Calculated properties

* ZnF2 (space group Fm-3m): HSE06+SOC calculated E_gap 5.60 eV; vs lab value: ZnF2 (P42/mnm): band gap = 7.0 eV
* beta-Si3N4 (space group P63/m), started as P63/m: PBE atomic volume 10.6 Å³ per atom; vs lab value: volume = 10.40 Å³/atom (295 K, diffraction)